With r²SCAN, we obtain for alpha-Ti [P63/mmc] a mean density of states in a window of roughly ±0.2 eV centred on EF of 0.901 states/eV per atom and an average Fermi velocity of 3.162 10⁵ m/s.
Calculations on tetragonal LaSi2 [I4/mmm] with r²SCAN yield a mean density of states in a window of roughly ±0.2 eV centred on EF of 0.380 states/eV per atom and an average Fermi velocity of 7.702 10⁵ m/s.
With PBEsol, we obtain for monoclinic V2LiNaSe4 [P2/m] (+1.5% [001] uniaxial strain, lateral dimensions fixed) a mean density of states in a window of roughly ±0.2 eV centred on EF of 1.004 states/eV per atom, a DOS spin polarization near EF of 99.57 %, a highest spin moment of any atom of 1.856 μB, a ΔE vs. the undeformed cell of 0.992 meV/atom and an axial stress under uniaxial loading (tensile positive) of 1.206 GPa.
Calculations on rhombohedral PtCoFe2 [R3m] with r²SCAN yield a mean density of states in a window of roughly ±0.2 eV centred on EF of 0.534 states/eV per atom, an average Fermi velocity of 4.605 10⁵ m/s, a DOS spin polarization near EF of -43.19 % and a highest spin moment of any atom of 3.044 μB.
Calculations on tetragonal Fe2HfBaSi2 [P4mm] (biaxially strained by +1.6% in the (100) plane) with PBE yield a mean density of states in a window of roughly ±0.2 eV centred on EF of 0.782 states/eV per atom, a ΔE vs. the undeformed cell of 3.982 meV/atom and an average of the two in-plane principal stresses (tension taken as positive) of 1.950 GPa.
Calculations on HfZr3C4 [Pm-3m] (+1.2% biaxial strain in the (110) plane) with PBE yield a mean density of states in a window of roughly ±0.2 eV centred on EF of 0.143 states/eV per atom.
With optB88-vdW, we obtain for trigonal Mo2W [P-3m1] a mean density of states in a window of roughly ±0.2 eV centred on EF of 0.591 states/eV per atom and an average Fermi velocity of 7.371 10⁵ m/s.
Calculations on hexagonal Re3As2S3 [P-62m] with PBEsol yield a mean density of states in a window of roughly ±0.2 eV centred on EF of 0.596 states/eV per atom.
With PBEsol, we obtain for tetragonal Al4Ni3Pt [P4/mmm] (biaxially strained by -1% in the (100) plane) a mean density of states in a window of roughly ±0.2 eV centred on EF of 0.393 states/eV per atom.
Calculations on orthorhombic Co2PbCO [Fmmm] with PBE yield a mean density of states in a window of roughly ±0.2 eV centred on EF of 0.479 states/eV per atom, a DOS spin polarization near EF of -3.93 % and a highest spin moment of any atom of 0.156 μB.
With PBEsol, we obtain for cubic Ge [Ia-3] a mean density of states in a window of roughly ±0.2 eV centred on EF of 0.204 states/eV per atom.
With PBE, we obtain for tetragonal LiAs [P4/mmm] a mean density of states in a window of roughly ±0.2 eV centred on EF of 0.255 states/eV per atom, an intraband plasma frequency ωp (isotropic average) of 9.189 eV, an in-plane Drude plasma frequency of 10.80 eV, an ωp ∥ c of 4.468 eV, a ρ0λ averaged over transport directions of 8.668 10⁻¹⁶ Ω m² and a ρλ perpendicular to the c-axis of 6.616 10⁻¹⁶ Ω m².
Calculations on tetragonal SnInAg6 [P4/mmm] (uniaxial [001] strain of -2%) with LDA yield a mean density of states in a window of roughly ±0.2 eV centred on EF of 0.296 states/eV per atom.
With RPBE, we obtain for tetragonal Cu3Te2 [P4mm] (biaxially strained by +4.5% in the (001) plane) a mean density of states in a window of roughly ±0.2 eV centred on EF of 0.468 states/eV per atom.
In experiments on Au (Fm-3m), the shear modulus is 27 GPa, the Young's modulus is 81 GPa (fcc, 293 K), the C11 is 191 GPa (cubic, 298 K) and the C12 is 157 GPa (fcc). With PBE, we obtain for Au [Fm-3m] a mean density of states in a window of roughly ±0.2 eV centred on EF of 0.286 states/eV per atom, an average Fermi velocity of 13.59 10⁵ m/s, an isotropic shear modulus μ (Hill approximation) of 23.66 GPa, an E_VRH of 67.23 GPa, a C11 of 155.8 GPa and a C12 of 133.9 GPa.
With PBEsol, we obtain for Cu2Co2AsSb [P4mm] (+0.75% uniaxial strain along [110]) a mean density of states in a window of roughly ±0.2 eV centred on EF of 0.837 states/eV per atom and a highest spin moment of any atom of 0.035 μB.